Calculated properties

1. tetragonal scheelite BiVO4, (001) in-plane biaxial strain of +1.6%: PBEsol hole mass (harmonic mean over directions) 1.116 m_e, energy relative to the unstrained cell 4.267 meV/atom, mean in-plane stress, positive in tension 3.321 GPa
2. Ag2Sb2MnS6 [C2/m]: PBEsol formation energy -0.27 eV/atom
3. Cd2LaNi [Cmcm, no. 63]: r2SCAN lattice constant a 4.311 Å, lattice constant b 9.806 Å, lattice constant c 8.184 Å, density 8.109 g/cm³, mean distance to the nearest neighbour 2.714 Å, shortest distance from Cd to its first shell of neighbours 2.778 Å [expt.: a = 4.272, b = 9.948, c = 8.165 Å (X-ray powder and single-crystal diffraction, on the paper's own axes)]
4. Sn5C3Ge2 [P3m1, no. 156]: PBEsol formation energy 0.70 eV/atom
5. GeSb2Te4, free-standing 2D crystal, -1% uniaxial strain along the shortest lattice vector: r2SCAN electron effective mass 0.19 m_e
6. OsIn3 [P4_2/mnm, no. 136]: r2SCAN electron effective mass 0.58 m_e
7. VPdPt [Fmm2]: PET-OMat-S (machine-learned potential) formation energy -0.43 eV/atom
8. BaYGe2 [Cmcm, no. 63]: PBEsol volume 26.8 Å³/atom
9. HfNi3Si4 [Pm, no. 6]: PBEsol volume 13.6 Å³/atom
10. CaLa3Rh2Si2 [P1, no. 1]: r2SCAN formation energy -0.77 eV/atom
11. MnPdSeS3 [Cm], +0.8% uniaxial strain along [010]: rev-vdW-DF2 magnetic moment 0.44 μB/atom
12. SrB2MnO6 [R-3], spins 120° spiral: PBEsol mean distance to the nearest neighbour 1.546 Å
13. Ti3C2N [Immm], at 3 GPa: revTPSS density of states within about 0.2 eV of the Fermi level 0.258 states/eV per atom
14. Sc2W2BC2 [P1], -1.6% biaxial strain in the (001) plane: SevenNet-l3i5 (machine-learned potential) volume 13.2 Å³/atom
15. In4PSb3 [I-42m, no. 121], lattice parameters set to In4AsSb3 values: PBEsol shear modulus (Hill average) 22.40 GPa, Young's modulus (Hill average) 57.00 GPa, elastic constant C11 62.12 GPa, elastic constant C12 31.46 GPa, elastic constant C13 31.54 GPa, elastic constant C33 61.96 GPa
16. Ti2W5 [C2/m], -1.6% uniaxial strain along [010]: r2SCAN density of states within about 0.2 eV of the Fermi level 0.774 states/eV per atom, energy relative to the unstrained cell 4.056 meV/atom, uniaxial stress, positive in tension -4.853 GPa